Computed values

Crystal & Symmetry & System & Functional & Remark & Result & measured \\
\hline
SiGe3O8 & C2 & Cl substituting for O (site 2 of 4), 12.5% Cl & PBE & - & calculated largest energy gap near the Fermi level 1.462 eV; calculated gap between the highest occupied and lowest unoccupied levels 0.475 eV & - \\
ordered Hg0.5Zn0.5S & P63mc, No. 186 & Au-on-Hg substitution (AuHg), substituted fraction x = 1/8 & r2SCANh & doubtful: differences from other cells or methods may come from unequal k-meshes, smearings or other settings & calculated largest energy gap near the Fermi level 0.874 eV & - \\
Sn2HfGeO8 & Immm, No. 71 & - & r²SCAN & - & calculated largest energy gap near the Fermi level 2.192 eV; calculated gap between the highest occupied and lowest unoccupied levels 2.192 eV & - \\
ordered WS0.5Se1.5 & P3m1, No. 156 & - & HSE06 & - & calculated largest energy gap near the Fermi level 1.377 eV; calculated gap between the highest occupied and lowest unoccupied levels 1.377 eV & - \\
perovskite NiKF3 & - & Au-on-Ni substitution (AuNi), substituted fraction x = 1/6 & r²SCAN & - & calculated largest energy gap near the Fermi level 1.230 eV; calculated gap between the highest occupied and lowest unoccupied levels 0.038 eV & undoped NiKF3 (cubic perovskite, Pm-3m): band gap 6.2 eV (approximate value) \\
ordered In0.5Ga0.5N & P3m1, No. 156 & - & LAK & - & calculated largest energy gap near the Fermi level 0.858 eV; calculated gap between the highest occupied and lowest unoccupied levels 0.858 eV & In0.5Ga0.5N (alloy, wurtzite, P63mc): band gap 1.75 eV (film, 295 K, optical absorption) \\
GeSi2N4 & Cc & Cr substituting for Ge, 1 in 4 & PBE & - & calculated largest energy gap near the Fermi level 0.906 eV; calculated gap between the highest occupied and lowest unoccupied levels 0.906 eV & - \\
MoWS2Se2 & Cm, No. 8 & neutral vacancy on the W sublattice (VW), 36-atom supercell & GFN1-xTB (tight binding) & doubtful: it relaxed to a cell whose proportions differ from the given one's by over 8% & calculated largest energy gap near the Fermi level 0.590 eV; calculated gap between the highest occupied and lowest unoccupied levels 0.177 eV & MoWS2Se2 (alloy, P63/mmc): optical gap 1.74 eV (nanostructure, UV-Vis absorbance) \\
InGaTe2 & P-6m2 & - & PBE+D4 & - & calculated largest energy gap near the Fermi level 0.213 eV; calculated gap between the highest occupied and lowest unoccupied levels 0.213 eV & - \\
TiPBr & - & neutral vacancy on the Br sublattice (VBr) in a sheet, 36-atom supercell & HSE06 & doubtful: the step to a band edge, which was taken from another method's bands, may not hold here & calculated largest energy gap near the Fermi level 1.021 eV; calculated gap between the highest occupied and lowest unoccupied levels 0.862 eV & - \\
SnCs2Br2I4 & I4/mmm, No. 139 & Te-on-Br substitution (TeBr), substituted fraction x = 1/8 & PBE0 & doubtful & calculated largest energy gap near the Fermi level 0.950 eV; cell spin magnetic moment 3 Bohr magnetons & SnCs2Br2I4 (alloy, Fm-3m): optical gap 1.4 eV (film, UV-vis-NIR absorption edge) \\
ordered Sc0.5Al0.5N & P3m1, No. 156 & neutral O interstitial (O_i), 36-atom supercell & B3LYP & - & calculated largest energy gap near the Fermi level 4.742 eV; calculated gap between the highest occupied and lowest unoccupied levels 4.742 eV & - \\
SiO2 & I-4m2, No. 119 & Ag-on-Si substitution (AgSi) (site 1 of 2), Ag doping level: 10% & LDA & - & calculated largest energy gap near the Fermi level 4.155 eV; calculated gap between the highest occupied and lowest unoccupied levels 0.049 eV & undoped SiO2 (phase not stated): band gap 9.0 eV (indirect) \\
Mg2Ga3AlO8 & Cm & F substituting for O (site 6 of 6), 12.5% F & TPSS & - & calculated largest energy gap near the Fermi level 1.784 eV; calculated gap between the highest occupied and lowest unoccupied levels 0.000 eV & - \\
ordered Si0.5Ge0.5C & P-4m2, No. 115 & - & HSE06 & - & calculated largest energy gap near the Fermi level 2.288 eV; calculated gap between the highest occupied and lowest unoccupied levels 2.288 eV & - \\
W3MoS8 & P-6m2 & - & LDA & - & calculated largest energy gap near the Fermi level 0.746 eV; calculated gap between the highest occupied and lowest unoccupied levels 0.746 eV & Mo0.25W0.75S2 (alloy, P63/mmc): optical gap 1.9 eV (1 layer, reflectance contrast at room temperature) \\
VS2O8 & R3 & - & HSE06 & doubtful & calculated largest energy gap near the Fermi level 1.534 eV & - \\
Ti2ZrHfO8 & Imm2, No. 44 & Al-on-Ti substitution (AlTi) (site 2 of 2), Al doping level: 25% & HSE06 & - & calculated largest energy gap near the Fermi level 3.088 eV; calculated gap between the highest occupied and lowest unoccupied levels 0.000 eV; highest spin moment of any atom 0.227 Bohr magnetons & - \\
Ga4SbAs3 & P3m1 & - & r2SCANh & - & calculated largest energy gap near the Fermi level 0.325 eV; calculated gap between the highest occupied and lowest unoccupied levels 0.325 eV & GaAs0.75Sb0.25 (alloy, F-43m): band gap 1.08 eV (film, 300 K, photoemission) \\
chalcopyrite GaAgSe2 & - & - & AM05 & - & calculated largest energy gap near the Fermi level 0.350 eV; calculated gap between the highest occupied and lowest unoccupied levels 0.350 eV & band gap 1.77 eV (optical transmission edge) \\
Si6CN7 & Pm & far pair & LDA & doubtful: the moment doesn't fit the electron count, so bands are partly filled on this k-mesh & calculated largest energy gap near the Fermi level 2.993 eV; calculated gap between the highest occupied and lowest unoccupied levels 0.000 eV & - \\
ordered Ge1.5Si1.5N4 & R-3m, No. 166 & neutral Ge-on-Si antisite (GeSi) (4-fold site), 28-atom supercell & r²SCAN & - & calculated largest energy gap near the Fermi level 2.426 eV; calculated gap between the highest occupied and lowest unoccupied levels 2.426 eV & - \\
ZnGeN2 & R-3m & neutral Ge vacancy, 28-atom cell & HSE06 & - & calculated largest energy gap near the Fermi level 1.637 eV; calculated gap between the highest occupied and lowest unoccupied levels 0.000 eV; cell spin magnetic moment 4 Bohr magnetons; highest spin moment of any atom 0.340 Bohr magnetons & ZnGeN2 (Pna21): band gap 3.4 eV (vapor-liquid-solid grown, photoluminescence) \\
TiSiC2 & R3m, No. 160 & - & PBE0 & - & calculated largest energy gap near the Fermi level 2.849 eV; calculated gap between the highest occupied and lowest unoccupied levels 2.849 eV & - \\